[LDA] cubic BaZrO3 (Pm-3m), at 4 GPa (remark: without LO-TO splitting): top optical phonon = 554 cm-1; vs experimental value: BaZrO3 (cubic perovskite, Pm-3m) at ambient pressure: highest zone-centre phonon = 516 cm⁻¹ (single crystal, infrared reflectivity with Kramers-Kronig analysis)